DFT results

Task: estimate the DFT (r2SCAN) result for rhombohedral Hf16C5N3 (R-3m, no. 166).
Answer: bulk modulus 157 GPa

Q: What does DFT (r2SCAN) give for Sr2YFe3O8 (P4/mmm)?
A: The volume is 12.3 Å³ per atom.
Experiment gives Sr2YFe3O8 (P4/mmm) a volume of 12.52 Å³/atom (diffraction).

Q: What does DFT (r2SCAN) give for monoclinic La3Ge2Si2 (C2/m, no. 12)?
A: The net moment is 0.00 μB per atom.

Task: estimate the DFT (r2SCAN) result for the triclinic Mg15PtHf8O32(100) surface (P1, no. 1).
Answer: surface energy 0.85 J/m²

Task: estimate the r2SCANh result for orthorhombic CdZn7In8Al8O32 (Fmm2, no. 42).
Answer: calculated band gap 3.09 eV

Q: What does DFT (r2SCAN) give for AgTiF6 (P-1)?
A: The bulk modulus is 20 GPa.

Task: estimate the r2SCAN+rVV10 result for Ir2S7 (P21/m).
Answer: energy of formation -0.38 eV per atom

Task: estimate the a learned potential, on slabs that it relaxed and DFT didn't result for rhombohedral MgZrO3 (magnesium zirconate) (R3c, no. 161) (face: (0 1 2)).
Answer: mean surface energy of the equilibrium shape, from slabs that a learned potential relaxed and DFT didn't 1.95 J/m², share of the equilibrium shape on its main form of face, from slabs that a learned potential relaxed and DFT didn't 37 %, flatness of the equilibrium shape, from slabs that a learned potential relaxed and DFT didn't 1, elongation of the equilibrium shape, from slabs that a learned potential relaxed and DFT didn't 1.04 and sphericity of the equilibrium shape, from slabs that a learned potential relaxed and DFT didn't 0.96